Calculated properties

La6Bi3PTe2 (space group C2/m); HSE12; V/N: 34.0 Å^3/atom
BaFeCoP2 (space group C2); SevenNet-l3i5 (machine-learned potential); V/N: 18.0 Å^3/atom
orthorhombic ordered W₀.₅Mo₀.₅Pt (space group Cmmm); BEEF-vdW; V/N: 15.6 Å^3/atom
tetragonal MgZrAu (space group P4/nmm); DFT-PBEsol; V/N: 19.8 Å^3/atom
monoclinic Mg₂NbN₃ (space group C2/c); DFT-r2SCAN; V/N: 12.3 Å^3/atom
rhombohedral CrNbO₃ (space group R3̄c); PET-OMat-S (machine-learned potential); V/N: 12.1 Å^3/atom
rhombohedral platinum (space group R3̄m), (0001) plane strained biaxially by +2%; PET-MAD-S 1.6 (machine-learned potential); V/N: 15.7 Å^3/atom [expt.: unstrained Pt (Fm-3m): volume 15.08 Å³/atom (diffraction)]
SrAg2Si2 (space group I4/mmm), -1% biaxial strain in the (001) plane; optB88-vdW; V/N: 20.5 Å^3/atom [expt.: unstrained SrAg2Si2 (I4/mmm): volume 20.11 Å³/atom (diffraction)]
orthorhombic RuNiCu (space group Imm2), at 7.5 GPa; DFT-r2SCAN; V/N: 11.6 Å^3/atom
FrAg2CuTe2 (space group C2/m); DFT-PBEsol; V/N: 36.7 Å^3/atom
orthorhombic Ta₁₁Mo (space group Immm); DFT-r2SCAN; V/N: 17.8 Å^3/atom
In2Ga2SnO8 (space group C2/m); DFT-PBEsol; V/N: 12.2 Å^3/atom
tetragonal ZnGa₃ (space group P4/mmm); MACE-MPA-0 (machine-learned potential) (remark: doubtful: it relaxed to a cell whose proportions differ from the given one's by over 8%); V/N: 18.0 Å^3/atom
Fe6Co2MnNi (space group I4mm), I4mm order with 57% unlike pairs; DFT-PBEsol; V/N: 10.9 Å^3/atom
tetragonal CrCuAl (space group I4mm); MACE-MPA-0 (machine-learned potential) (remark: not the ground state; doubtful: it relaxed to a cell whose proportions differ from the given one's by over 8%); V/N: 12.8 Å^3/atom
Ge6SSe2Te3 (space group C2/m), at 1 GPa; DFT-r2SCAN; V/N: 23.5 Å^3/atom
rhombohedral Nb₂IrCo (space group R3̄m); HSE12s (remark: doubtful); V/N: 15.7 Å^3/atom
A15 V₃Sn (space group Pm3̄n); DFT-PBEsol; V/N: 14.8 Å^3/atom [expt.: volume 15.23 Å³/atom (diffraction)]
rhombohedral LuNi₄Ga₂Al (space group R3̄m), (101̄0) plane strained biaxially by -1%; DFT-r2SCAN; V/N: 13.6 Å^3/atom
rhombohedral IrGa (space group R3̄m); MS0; V/N: 14.0 Å^3/atom [expt.: IrGa (Pm-3m): volume 13.55 Å³/atom (diffraction)]
cubic CsNa₂Bi (space group Fm3̄m); DFT-r2SCAN; V/N: 34.5 Å^3/atom
cubic MoMn₂Ga (space group Fm3̄m); r2SCAN+rVV10 (remark: doubtful); V/N: 14.2 Å^3/atom
δ-SnAu; DFT-r2SCAN; V/N: 22.9 Å^3/atom [expt.: volume 22.35 Å³/atom (diffraction)]
wurtzite-stannite MgCu₂SiS₄; DFT-HSE06; V/N: 18.9 Å^3/atom [expt.: volume 18.83 Å³/atom (293 K, diffraction)]
monoclinic Sr₃Ga₂As₄ (space group C2/m), -0.5% [010] uniaxial strain; DFT-r2SCAN; V/N: 27.3 Å^3/atom
HfZrTa2N4 (space group R3m); PET-OMat-S (machine-learned potential); V/N: 11.3 Å^3/atom
tetragonal Sr₂Pt₄AgSb₃ (space group P4̄m2), -4.5% [001] uniaxial strain; OFR2; V/N: 22.3 Å^3/atom
orthorhombic Ta₂CoAg (space group Pmm2); DFT-PBEsol; V/N: 15.3 Å^3/atom
trigonal Sc₆O (space group P3̄1m); SevenNet-l3i5 (machine-learned potential); V/N: 20.3 Å^3/atom
monoclinic C₂₈H₁₀F₈S₄ (space group P2₁/c); r2SCAN+D3(BJ); V/N: 11.3 Å^3/atom [expt.: volume 11.56 Å³/atom (153 K, diffraction)]
NiVO4 (space group Imma); DFT-PBEsol (remark: doubtful); V/N: 9.3 Å^3/atom
rhombohedral Mn₅CoNi (space group R3m), (0001) plane strained biaxially by +2%; DFT-r2SCAN; V/N: 10.7 Å^3/atom